First-principles data

| Crystal | Symmetry | Case | Theory | Remark | Result | observed |
|---|---|---|---|---|---|---|
| Dy2CoP2 | P-3m1 | - | PBE | - | lattice parameter along the a axis 3.898 Å; lattice constant c 14.50 Å | - |
| GeSb2Se4 | - | sheet | revPBE | doubtful | E_vac − E_VBM 5.61 eV | - |
| Cd2TeSe | P-4m2 | -1.2% biaxial strain in the (110) plane | Stillinger-Weber (force field) | - | volume per atom 30.3 A^3/atom | - |
| HfSeTe | C2/m, no. 12 | under uniaxial strain of -1% in the [010] direction | PBE+D3(BJ) | - | volume per atom 26.6 A^3/atom | - |
| Cd3Mg3SSe5 | P3m1, no. 156 | - | WC | - | formation energy from the elements -0.92 eV/atom | - |
| ZrPI | - | nanosheet, in-plane strain: +3%, biaxial | PBEsol | - | strain energy per atom 15.04 meV/atom; average in-plane stress (tensile positive) 1.804 N/m | - |
| ordered Mg0.5Zn0.5S0.75Se0.25 | P3m1, no. 156 | - | PBEsol | - | volume per atom 21.6 A^3/atom | - |
| InGaAl2P4 | P3m1 | +3% biaxial strain in the (0001) plane, other dimensions held | GW (G0W0@PBE) | - | computed bandgap energy 1.58 eV | - |
| ordered Ga0.25Al0.75P0.25Sb0.25As0.5 | Amm2, no. 38 | - | SevenNet-0+D3(BJ) (machine-learned potential) | - | volume per atom 23.2 A^3/atom | - |
| KNa2AgO2 | I4mm, no. 107 | - | PBE+D3 | - | computed minimum direct energy gap 2.226 eV | - |
| WO3 | P-421m | - | RPBE | doubtful: it includes the strain energy of another functional's geometry | formation energy from the elements -2.02 eV/atom | WO3 (monoclinic, P21/c): formation enthalpy = -842.7 kJ/mol (298 K) |
| K3TeF | Pm-3m, no. 221 | - | TASK | - | CBM effective mass 0.48 m₀ | - |
| SrHfFe2Ga10 | Pmmm, no. 47 | - | MACE-MPA-0 (machine-learned potential) | - | GH 48.59 GPa; Hill-averaged Young's modulus 119.6 GPa | - |
| wurtzite GaN | P6_3mc, no. 186 | - | GW (G0W0@PBE) | - | computed bandgap energy 3.09 eV | band gap = 3.4 eV (wurtzite, optical) |
| In3PSb2 | I-4m2, no. 119 | - | SevenNet-0 (machine-learned potential) | - | volume per atom 33.0 A^3/atom | - |
| K2In2IClBr2 | P4mm | - | PBE | without LO-TO splitting | highest phonon wavenumber at q = 0 (without LO–TO splitting) 135 1/cm | - |